Simulation summary

Mg7VO8 [Pmmm] / r2SCAN+U / cell volume per atom: 9 Å^3/atom
In2GeS [I-42d] / r2SCAN+rVV10 / cell volume per atom: 27 Å^3/atom
Ag4P3 [P-1], non-spin-polarized / r2SCAN+rVV10 / cell volume per atom: 18 Å^3/atom
SiI3 [R-3] / DFT (r2SCAN) / cell volume per atom: 45 Å^3/atom [experiment: volume = 40.90 Å³/atom (173 K, diffraction)]
MnFe2Pd [P4/mmm] / DFT (r2SCAN) / cell volume per atom: 13 Å^3/atom
Fe2Ge2O3Cl8 [P-3] / r2SCAN+U+rVV10 / cell volume per atom: 27 Å^3/atom
YGa3Ge [P-1] / DFT (r2SCAN) / cell volume per atom: 20 Å^3/atom
AlV2O4 [I4_1/amd] / r2SCAN+U / cell volume per atom: 10 Å^3/atom [experiment: AlV2O4 (Fd-3m): volume = 9.82 Å³/atom (diffraction)]
SrMo6Se5S [Pm] / r2SCAN+rVV10 / cell volume per atom: 22 Å^3/atom
Cd2InSbTe2 [Imm2] / DFT (r2SCAN) / cell volume per atom: 35 Å^3/atom
calcium zirconium selenide (CaZrSe3) [P2_1/m] / DFT (r2SCAN) / cell volume per atom: 27 Å^3/atom
MgCoPdO3 [P2/m] / r2SCAN+U / cell volume per atom: 10 Å^3/atom
LaSbTe3 [Pnma] / r2SCAN+rVV10 / cell volume per atom: 32 Å^3/atom
CaSc2Ni [Pnma] / DFT (r2SCAN) / cell volume per atom: 24 Å^3/atom
V4Si [P-4m2] / DFT (r2SCAN) / cell volume per atom: 13 Å^3/atom
chalcopyrite-type silver iron disulfide / DFT (r2SCAN) / cell volume per atom: 21 Å^3/atom [experiment: volume = 20.62 Å³/atom (diffraction)]
TaW2Mn4B4 [I4/mmm] / DFT-PBEsol / cell volume per atom: 10 Å^3/atom
Sn3SiO5 [Pbcm] / r2SCAN+rVV10 / cell volume per atom: 15 Å^3/atom
RhOCl [P6_3mc] / DFT (r2SCAN) / cell volume per atom: 15 Å^3/atom
La2NiCuAl6 [I41md] / DFT (r2SCAN) / cell volume per atom: 19 Å^3/atom
MgGe2Se5 [Cc] / r2SCAN+rVV10 / cell volume per atom: 28 Å^3/atom
Tc2OBr2Cl4 [C2/m] / r2SCAN+rVV10 / cell volume per atom: 23 Å^3/atom
La2ScGa6 [P-6m2] / DFT (r2SCAN) / cell volume per atom: 22 Å^3/atom
MoSeF9 [P6_3] / r2SCAN+U+rVV10 / cell volume per atom: 14 Å^3/atom